Calculated properties

CuInGeS4 [I-4], +3% biaxial strain in the (100) plane
functional: DFT-PBEsol
mean atomic volume: 22.3 A^3/atom

B2 iron monosilicide, external pressure of 6 GPa
functional: AM05
calculated bandgap energy: 0.00 eV
measured: FeSi (P213) at ambient pressure: band gap = 0.04 eV (approximate, correlated semiconductor, low-temperature gap)

CoFeB<sub>2</sub> [Amm2]
functional: DFT-PBEsol
magnetic moment: 0.16 μB/atom

GeBiTe<sub>2</sub>Se [C2], (001)-plane biaxial strain: +1%
functional: DFT (LDA)
strain energy: 1.250 meV per atom
average in-plane stress (tensile positive): 0.677 GPa

Ga<sub>2</sub>AlAs<sub>3</sub> [C222<sub>1</sub>]
functional: DFT (LDA)
calculated bandgap energy: 0.94 eV

W<sub>2</sub>Ni [I4/mcm]
functional: MACE-MPA-0 (machine-learned potential)
remark: without LO-TO splitting
highest phonon wavenumber at q = 0 (without LO–TO splitting): 255 1/cm

In<sub>4</sub>BAs<sub>5</sub> [R3m]
functional: DFT-r2SCAN
mean atomic volume: 25.7 A^3/atom

CdAl<sub>2</sub>SeTe<sub>3</sub> [P1]
functional: PET-OMat-S (machine-learned potential)
formation enthalpy: -0.55 eV atom⁻¹

Nb<sub>10</sub>FeCo [I4/mmm]
functional: DFT-HSE06
calculated bandgap energy: 0.00 eV

SrCaGa2 [Amm2]
functional: DFT-HSE06
calculated bandgap energy: 0.00 eV

PtPd<sub>2</sub> [P-3m1]
functional: DFT-r2SCAN
lattice parameter along the a axis: 2.762 Å
unit-cell edge length c: 6.808 Å
density: 15.05 g/cm^3
mean nearest-neighbour (NN) spacing: 2.757 Å
average nearest-neighbor distance around Pd (CN = 12): 2.766 Å

Cd<sub>6</sub>Te<sub>5</sub>Se [Cm], (010)-plane biaxial strain: +0.75%
functional: DFT-r2SCAN
mean atomic volume: 34.4 A^3/atom

Gd<sub>3</sub>GaC [Pm-3m]
functional: PBEsol+SOC
DOS near E<sub>F</sub> (about ±0.2 eV): 0.508 states/eV per atom
largest local spin magnetic moment μ<sub>spin</sub>: 6.781 μ_B
largest single-atom μ<sub>orb</sub> (magnitude): 0.028 μ_B

TaCuAl<sub>4</sub> [P4/mmm]
functional: MGGAC
DOS near E<sub>F</sub> (about ±0.2 eV): 0.450 states/eV per atom

LuMgNO [P4/mmm], +3% (110) biaxial strain, out-of-plane dimension fixed
functional: DFT-r2SCAN
mean nearest-neighbour (NN) spacing: 2.299 Å
min. Mg–1NN distance: 2.299 Å
distance from magnesium to the furthest atom in its first coordination sphere: 2.375 Å

CrAlF<sub>6</sub> [R-3]
functional: DFT-PBEsol
formation enthalpy: -3.07 eV atom⁻¹

NbRuAl [P-6m2]
functional: DFT-PBEsol
elastic modulus C<sub>13</sub>: 119.1 GPa
elastic modulus C<sub>33</sub>: 322.8 GPa
elastic modulus C<sub>44</sub>: 6.41 GPa
ν<sub>VRH</sub>: 0.428

Y<sub>2</sub>In<sub>3</sub>Ga<sub>3</sub>Sb<sub>8</sub> [P3m1]
functional: SCAN
calculated bandgap energy: 0.00 eV

Lu<sub>3</sub>InC<sub>6</sub>N<sub>12</sub> [R3]
functional: DFT-HSE06
remark: doubtful
CBM effective mass: 1.83 m₀

LaAuZnSb2 [P3m1]
functional: r2SCAN0
calculated lowest direct band-gap energy E<sub>dir</sub>: 1.011 eV

NaLaSe<sub>2</sub> [P-3m1]
functional: LMBJ
directionally averaged hole effective mass (harmonic mean): 0.886 m₀

BeZnB [F-43m]
functional: vdW-DF2
lowest Γ-point phonon frequency excluding acoustic modes (imaginary reported as negative): 276.6 1/cm

LiIrSe2 [P-3m1]
functional: DFT-PBEsol
lowest Γ-point phonon frequency excluding acoustic modes (imaginary reported as negative): 187.9 1/cm

Cu<sub>2</sub>MoBr<sub>6</sub> [R-3], (0001)-plane biaxial strain: +2.4%
functional: r2SCAN+D3(BJ)
strain along the (0001) plane normal: -0.987 %

LiHf<sub>2</sub>N<sub>3</sub> [P-3m1]
functional: DFT (LDA)
directionally averaged hole effective mass (harmonic mean): 0.739 m₀

PbHg<sub>3</sub>ZnS<sub>5</sub> [R3m], using the CdHg<sub>3</sub>ZnS<sub>5</sub> cell parameters
functional: HSE12s+SOC
calculated bandgap energy: 1.13 eV

RbAgH<sub>3</sub> [I4/mmm]
functional: DFT-r2SCAN
calculated bandgap energy: 1.29 eV

MgTe [F-43m], +2% uniaxial strain along [001], other dimensions held
functional: evGW@r2SCAN
calculated bandgap energy: 4.30 eV
measured: unstrained MgTe (F-43m): band gap = 3.6 eV

AgAlSnS<sub>4</sub> [I-4]
functional: DFT-HSE06
calculated lowest direct band-gap energy E<sub>dir</sub>: 2.896 eV

Hf<sub>4</sub>S<sub>5</sub>Se<sub>3</sub> [Pm]
functional: rVV10
mean atomic volume: 24.0 A^3/atom

WMoSiGe<sub>3</sub> [Cm], uniaxial strain ∥ [100]: +1%, transverse dimensions constant
functional: DFT-r2SCAN
calculated bandgap energy: 0.00 eV

RhPt [P4/mmm]
functional: rSCAN
calculated bandgap energy: 0.00 eV